Simulation summary

BaAgMnAlS<sub>4</sub> in I-4 by hybrid DFT (HSE06) → V/N 23.4 Å³ per atom
NiPdP<sub>4</sub> in P-1 by r2SCAN+rVV10 → V/N 15.6 Å³ per atom
WPt<sub>3</sub> in Cm by DFT (r2SCAN) → V/N 15.2 Å³ per atom
Zn2(NH2)F3 in P2221 by HSEsol → V/N 12.7 Å³ per atom
GdSn<sub>23</sub>O<sub>47</sub>F in Amm2 by DFT (r2SCAN) → V/N 12.2 Å³ per atom
Ti<sub>2</sub>Mo<sub>2</sub>GaC<sub>3</sub> in P6<sub>3</sub>/mmc by DFT (r2SCAN) → V/N 11.6 Å³ per atom
Ag2HgSnSeS3 in #8 by r2SCAN+rVV10 → V/N 25.0 Å³ per atom
TlIn<sub>3</sub>(OH)<sub>8</sub>F<sub>4</sub> in P-1 by HSE06+D3 → V/N 10.6 Å³ per atom
Sr<sub>2</sub>Zr<sub>3</sub>N<sub>5</sub> in P6<sub>3</sub>/mmc by DFT (r2SCAN) → V/N 14.1 Å³ per atom
ZrNiB<sub>2</sub> in Cmcm by DFT (r2SCAN) → V/N 10.3 Å³ per atom
LaV<sub>3</sub>O<sub>9</sub> in P2<sub>1</sub>/m by DFT (r2SCAN) → V/N 13.3 Å³ per atom
GeSi<sub>11</sub>C<sub>12</sub> in Pm by r2SCAN+rVV10 → V/N 10.4 Å³ per atom
Na<sub>2</sub>CaAu<sub>3</sub>As<sub>3</sub> in R-3c by DFT (r2SCAN) → V/N 22.6 Å³ per atom
VNiSi in P-62m, no spin by DFT (r2SCAN) → V/N 11.9 Å³ per atom
CaSc<sub>8</sub>SiS<sub>10</sub> in P1 by DFT (r2SCAN) → V/N 20.4 Å³ per atom
KPtCu in Imma by r2SCAN+rVV10 → V/N 18.3 Å³ per atom
Co<sub>3</sub>B (tricobalt boride) in Pnma by DFT (r2SCAN) → V/N 9.2 Å³ per atom; vs experiment: volume = 9.54 Å³/atom (diffraction)
SiN (silicon mononitride) in P-3m1 by hybrid DFT (HSE06) → V/N 14.2 Å³ per atom
Cu2WMoO8 in C2/m by DFT (r2SCAN) → V/N 13.3 Å³ per atom
PdZr<sub>8</sub>P<sub>4</sub>Se<sub>8</sub> in R3m by DFT (r2SCAN) → V/N 22.2 Å³ per atom
Be<sub>2</sub>TiN<sub>2</sub> in P-3m1, without spin polarization by DFT (r2SCAN) → V/N 7.6 Å³ per atom
SmAu4Si2 in Cmmm, orthorhombic by DFT (r2SCAN) → V/N 18.5 Å³ per atom
ScHf<sub>3</sub>C<sub>4</sub> in P2<sub>1</sub>/m by DFT (r2SCAN) → V/N 12.9 Å³ per atom
LuIn<sub>3</sub>O<sub>6</sub> in P1 by DFT (r2SCAN) → V/N 13.3 Å³ per atom